CsF6FeNi (Imma) | r2SCAN+U | cell volume per atom 16 A^3/atom
6R-I2Pb | DFT-PBE | cell volume per atom 50 A^3/atom [expt.: volume 41.84 Å³/atom (diffraction)]
Ag2As2Sr (I4/mmm) | r2SCAN+rVV10 | cell volume per atom 22 A^3/atom
Ca3Na2O16Si6 (P-1) | DFT-r2SCAN | cell volume per atom 13 A^3/atom [expt.: volume 12.95 Å³/atom (diffraction)]
CoFeMnO4 (Imma) | r2SCAN+U | cell volume per atom 11 A^3/atom
ThRhSb (F-43m) | DFT-r2SCAN | cell volume per atom 25 A^3/atom
CrF3MnO5Os2 (Pmn2_1) | DFT-r2SCAN | cell volume per atom 11 A^3/atom
MoN2Zn (P6_3/mmc) | DFT-r2SCAN | cell volume per atom 10 A^3/atom